- Pb2Zn2S3Te (Pm), on the lattice of Pb2Cd2S3Te: HSE06 computed band gap 1.9 eV
- ZrZnGa2 (#123): PBEsol lowest optical phonon at the zone centre (negative if imaginary) 122.3 cm⁻¹
- LuSF (#129): HSE06 lattice constant a 3.699 Å, lattice constant c 6.776 Å, density 8.096 g/cm³, mean distance to the nearest neighbour 2.527 Å, mean distance from Lu to its 4 nearest neighbours 2.413 Å; vs experimental value: a = 3.694, c = 6.808 Å (293 K, powder X-ray diffraction); LuSF (hexagonal β, P63/mmc): density = 6.73 g/cm³ (X-ray density)
- Mg2LaZn2 (#139), (110)-plane biaxial strain: -1%: HSE06 volume 23 Å³/atom
- ordered Sn0.1Ge0.3Si0.6 (#160), (0001)-plane biaxial strain: +1.2%: PBEsol volume 23 Å³/atom
- Nb6NiPt (#200): PET-OMat-S (machine-learned potential) lowest optical phonon at the zone centre (negative if imaginary) 114.2 cm⁻¹
- MgMn2O3 (#71): LDA (remark: not the ground state) net moment 1.6 μB/atom
- Ag3TaSSe3 (#160): PBEsol elastic Debye temperature 161.9 K
- BaGa2Ge2 (I4/mmm): r2SCAN density of states within about 0.2 eV of the Fermi level 0.326 states/eV per atom, Drude plasma energy (mean over directions) 5.211 eV, Drude plasma energy (in the basal plane) 5.522 eV, Drude plasma energy (along c) 4.525 eV, resistivity times mean free path, ρλ (mean over directions) 17.09 10⁻¹⁶ Ω m², resistivity times mean free path, ρλ (in the basal plane) 15.99 10⁻¹⁶ Ω m²
- Rb2VCl3F (#71), +0.8% uniaxial strain parallel to [001]: HSE06 (remark: not the ground state; without LO-TO splitting) top optical phonon 344 cm-1
- AgCuZnPbSe4 (#82): PBEsol elastic constant C33 69.76 GPa, elastic constant C44 23.53 GPa, Poisson's ratio (Hill average) 0.372, longitudinal speed of sound in a polycrystal 3.543 km/s, transverse speed of sound in a polycrystal 1.599 km/s, elastic Debye temperature 184.1 K
- NbAg2Au2 (#8): WC (remark: doubtful: it includes the strain energy of another functional's geometry) energy of mixing from NbAu4 and NbAg4 in the I4/m structure -48.48 meV/atom
- PtTeCl2 (#11): rev-vdW-DF2 (remark: doubtful: it relaxed to a cell whose proportions differ from the given one's by over 8%) energy of formation -0.5 eV/atom
- TaNbCu3In3 (#99): PBEsol computed band gap 0.0 eV
- ordered As0.5P1.5Bi (#8): HSE06+D3(BJ) (remark: doubtful: the cell and its end members may not have kept one structure) energy of mixing from AsP5 and AsBi5 in the Cm structure 94.63 meV/atom
- Ag2HgSnS2Te2 (#42): HSE06 computed smallest direct gap 0.343 eV